r2SCAN meta-GGA run on Ir₅Rh₃ (P4/mmm) finished: cell parameter a = 2.711 Å, c-axis length = 15.35 Å
DFT (PBEsol) run on Cs₃K₂NaAs₂ (C2/m) finished: ΔH_f = -0.22 eV atom⁻¹
r2SCAN meta-GGA run on La₂PbGe₂ (P4/mbm) finished: atomic volume = 27.3 Å³/atom
HSE06 hybrid DFT run on PdBiAs (P213), (001) surface, 9.5 Å film (remark: doubtful: it includes the strain energy of another functional's geometry) finished: γ_surf = 0.50 J/m²
DFT (PBEsol) run on Ca4CoNiO6 (C2/m) finished: D_calc = 4.321 g cm⁻³, average nearest-neighbor distance = 2.011 Å, cell parameter a = 4.893 Å, cell length b = 12.06 Å, c-axis length = 4.893 Å, cell angle beta (conventional cell) = 95.60 °
PET-OMat-S (machine-learned potential) run on Zr₈Sn₃SiGe₄ (Cm) finished: atomic volume = 20.5 Å³/atom
r2SCAN meta-GGA run on BaRhTeO₆ (P312) finished: cell parameter a = 5.234 Å, c-axis length = 5.814 Å, D_calc = 5.584 g cm⁻³, average nearest-neighbor distance = 2.033 Å, minimum atomic pair distance r_min = 1.944 Å
rev-vdW-DF2 run on TaMo4S6Se4 (Cm), Bi substituting for Se (site 2 of 4), 1 in 8 (remark: doubtful: it includes the strain energy of another functional's geometry) finished: substitutional energy = 2.11 eV
AM05 run on La₃In₂Ge, (101̄0) thin film, roughly 9 angstroms thick, using the ordered phase's crystallographic axes, outermost indium atoms replaced by magnesium finished: work function Φ = 2.54 eV
r2SCAN meta-GGA run on CaCu₄In₈ (C2/m), neutral Ca_In (10-fold site), 26-atom supercell, referenced to the pure elements finished: energy of formation = -0.47 eV
DFT-LDA run on CaMg₃ (P6₃/mmc), (0001) surface, 10.6 Å thick film finished: calculated E_gap = 0.00 eV
HSE12s run on Mo₂Se₃Te (P2/m), two-dimensional (2D) nanosheet, layer number N = 1 finished: calculated minimum direct energy gap = 1.785 eV; vs observed: Mo2Se3Te (alloy, P63/mmc): optical gap 1.42 eV (1 layer, photoluminescence peak)